Simulation summary

Zr4FeZn3 (P4/mmm)
functional: DFT (r2SCAN)
energy of formation: -0.25 eV per atom

Zn3HgS4 (P-43m)
functional: r2SCAN+rVV10
energy of formation: -0.77 eV per atom

ZnBa2Si2O7 (C2/c)
functional: DFT (r2SCAN)
energy of formation: -3.00 eV per atom

Rh2MgY2 (P4/mbm)
functional: DFT (r2SCAN)
energy of formation: -0.69 eV per atom

Mg2TiO4 (P4122)
functional: hybrid DFT (HSE06)
energy of formation: -3.02 eV per atom
experimental value: Mg2TiO4 (Fd-3m): formation enthalpy -2163.3 kJ/mol (298 K)

W8Nb2Ta (C2/m)
functional: DFT (r2SCAN)
energy of formation: -0.06 eV per atom

HfCuGeAs (P4/nmm)
functional: DFT (r2SCAN)
energy of formation: -0.57 eV per atom

MgTi3N4 (Pm-3m)
functional: DFT (r2SCAN)
energy of formation: -1.76 eV per atom

defect chalcopyrite cadmium indium selenide
functional: r2SCAN+rVV10
energy of formation: -0.71 eV per atom

Bi3Ni (Pnma)
functional: r2SCAN+rVV10
energy of formation: 0.01 eV per atom
experimental value: formation enthalpy -8.001 kJ/mol (298.15 K, solution calorimetry in liquid Bi)

BiAgOSe (P4/nmm)
functional: r2SCAN+rVV10
energy of formation: -0.75 eV per atom

CaV2O6 (calcium metavanadate) (C2/m)
functional: hybrid DFT (HSE06)
energy of formation: -2.69 eV per atom
experimental value: formation enthalpy -2330 kJ/mol (298 K)

SrZrB2O6 (R-3)
functional: DFT (r2SCAN)
energy of formation: -3.17 eV per atom

Y5P4Se (Immm)
functional: DFT (r2SCAN)
energy of formation: -1.97 eV per atom

In6Ca2BaO12 (P-6)
functional: DFT (r2SCAN)
energy of formation: -2.24 eV per atom

SnPd3Ba (I4mm)
functional: r2SCAN+rVV10
energy of formation: -0.59 eV per atom